compound	symmetry	system	functional	remark	result	measured
PdAu$_6$In$_2$	C2/m	(001)-oriented surface, t$_{film}$ = 8.0 Å	r2SCAN	-	work function 4.96 eV	-
1T-platinum disulfide	P-3m1	Ni$_\text{Pt}$ center, 1-in-9 replacement	RS-DDH	-	theoretical widest gap near the Fermi level 0.708 eV; theoretical gap between filled and empty levels 0.708 eV	undoped PtS2 (P-3m1): band gap = 0.95 eV
HfTaNb$_4$B$_8$	C2/m	-	r2SCAN	-	density of states within about 0.4 eV of the Fermi level 0.236 states/eV per atom; energy of mixing from HfNb2B4 and TaNb2B4 in the Immm structure -3.245 meV/atom	-
titanium dioxide-II	Pbcn	-	WC	-	theoretical widest gap near the Fermi level 2.605 eV; theoretical gap between filled and empty levels 2.605 eV	TiO2 (Pbcn): band gap = 3.18 eV (powder, nanostructure, valence-loss EELS and UV-VIS diffuse reflectance)
thallium gallium diselenide (TlGaSe$_2$)	I4/mcm	-	MS0	-	volume 27.0 Å³/atom	volume = 26.01 Å³/atom (diffraction)
Ta3Pd2	I4/mmm	neutral Ta vacancy (next to 2 Pd and 12 Ta), 25-atom cell, Pd-rich	r2SCAN	-	formation energy 2.83 eV	-
Sr4Bi2O	I4mm	(100) surface, 5.0 Å film	HSE06	-	theoretical smallest direct gap 0.924 eV	-
monoclinic Sr₂AuN(110) surface	P2₁/m, monoclinic	film thickness 8.9 Å	HISS	-	ionization energy 2.29 eV	-
Pt$_8$Zn$_3$	C2/m	-	r2SCAN	-	volume 14.9 Å³/atom	-
Mg$_2$HgSe$_3$	Cc	-	HSE06	doubtful	hole mass (harmonic mean over directions) 0.512 m_e	-
B$_4$N$_3$P	Amm2	Se$_\text{P}$ center, 1-in-8 replacement	MS-B86bl	-	theoretical widest gap near the Fermi level 0.633 eV; theoretical gap between filled and empty levels 0.000 eV	-
protactinium tetrachloride (PaCl$_4$)	-	thin (001)-oriented layer, thickness ~8 Å, F replacing the outermost Cl atoms	PBEsol	-	mean distance to the nearest neighbour 2.496 Å; height between the outermost atoms 6.183 Å; distance from a replaced site to the nearest atom of the rest of the film 2.285 Å	-